GGA-PBE run on MoTe2, sheet finished: a-axis lattice constant = 3.553 angstrom, mean nearest-neighbour distance = 2.735 angstrom, vertical height h between the lowest and highest atoms = 3.619 angstrom
PBE+D3(BJ) run on AlB3N3P in Pmm2, at 3 GPa finished: a-axis lattice constant = 2.786 angstrom, b lattice parameter = 6.129 angstrom, c lattice constant = 4.997 angstrom, mass density = 2.577 g/cc, mean nearest-neighbour distance = 1.545 angstrom, minimum first-shell distance around N = 1.432 angstrom
r²SCAN run on AlIn₆PAs₆ in Cm, #8, biaxially strained by +2% in the (010) plane finished: a-axis lattice constant = 14.38 angstrom, b lattice parameter = 4.196 angstrom, c lattice constant = 13.01 angstrom, mass density = 5.083 g/cc, mean nearest-neighbour distance = 2.596 angstrom, minimum first-shell distance around As = 2.504 angstrom
GGA-PBE run on NaO in P-62m finished: a-axis lattice constant = 6.279 angstrom, c lattice constant = 4.508 angstrom, mass density = 2.524 g/cc, mean nearest-neighbour distance = 1.964 angstrom, minimum first-shell distance around Na = 2.337 angstrom, longest Na–neighbour distance in the first coordination sphere = 2.486 angstrom; vs measured: a = 6.208, c = 4.46 Å (diffraction), density = 2.55 g/cm³ (293 K)